Calculated properties

r2SCAN meta-GGA predicts that MoGeAs (#12) has an E<sub>form</sub> of -0.16 eV atom⁻¹.
r2SCAN meta-GGA gives the (10-1) surface plane of Y<sub>2</sub>Al<sub>2</sub>Ge<sub>3</sub> (#12) a work function of 3.72 eV.
r2SCAN meta-GGA gives Mg<sub>3</sub>MnTe<sub>4</sub> (#121) a modulus of rigidity (G) of 13 GPa and a modulus of elasticity in tension of 36 GPa.
DD-r2SCANH with spin-orbit coupling gives Li3Nb3TeO12 (P1) a smallest vertical gap relative to the band gap E<sub>g</sub>, both from DD-r2SCANH of 0.24 eV.
r2SCAN meta-GGA gives AlMoO<sub>3</sub> (#11) a highest magnetic moment on any atom of 0.85 μB and a magnetisation μ<sub>0M</sub> of 0.00 T.
G0W0@r2SCAN (with r2SCAN's spin-orbit coupling added) gives beta-MgMoO<sub>4</sub> a calculated lowest direct G₀W₀ quasiparticle gap including SOC of 6.80 eV and a calculated energy difference between the lowest direct and fundamental quasiparticle gaps (G₀W₀ including spin–orbit coupling) of 0.05 eV.
HSE06 hybrid DFT predicts that PdIr<sub>2</sub>F<sub>9</sub> (#150) has a calculated VBM–CBM gap of 0.49 eV.
r2SCAN meta-GGA gives Sc2IrIn (Fm-3m) a ρ<sub>calc</sub> of 8.64 g/cm³, an energy relative to competing phases of 115 meV/atom, a cohesive energy of 5.12 eV atom⁻¹ and a N(E<sub>F</sub>) of 0.48 per eV per atom.
r2SCAN meta-GGA predicts that the (01-12) surface plane of Ca<sub>4</sub>SiO<sub>6</sub> (#167) has an E<sub>surf</sub> of 1.14 J m-2.
r2SCAN+rVV10 gives Pb2WO5 (P21/c) an E<sub>form</sub> of -1.89 eV atom⁻¹.
r2SCAN meta-GGA gives CdZn3S4 (P-43m) a net magnetization of 0.00 Bohr magnetons per atom.
As measured, La4Ni3O8 (I4/mmm) has a bulk modulus of 134 GPa (synchrotron powder XRD in a diamond anvil cell). r2SCAN+U gives La4Ni3O8 (I4/mmm) a K<sub>0</sub> of 142 GPa.
AMSET without the carriers' screening of phonons (r2SCAN's bands fitted to HSE06's, with spin-orbit coupling) gives rhombohedral CdSnO<sub>3</sub> a POP share of the total electron scattering rate at 900 K (pure crystal) of 99 %, an AMSET peak σS² along the most favourable axis divided by σS² along the least favourable axis at equal n-type doping and 900 K of 1.1, a peak n-type thermoelectric power factor S²σ at 900 K along the most favorable axis, from AMSET of 3.0 μW/(cm K²), an AMSET n-type conductivity at 900 K for n = 10¹⁹ cm⁻³ of 36 S/cm and a μ<sub>e</sub> (n = 10¹⁹ cm⁻³, 900 K, AMSET) of 22 cm2/V·s.
r2SCAN meta-GGA gives Zr<sub>3</sub>WN<sub>6</sub> (#36) a K<sub>0</sub> of 188 GPa.
r2SCAN meta-GGA gives BaPt<sub>3</sub>Si (#99) a K<sub>0</sub> of 127 GPa.
r2SCAN meta-GGA gives SiTeS (#12) a V/N of 32.8 Å^3/atom.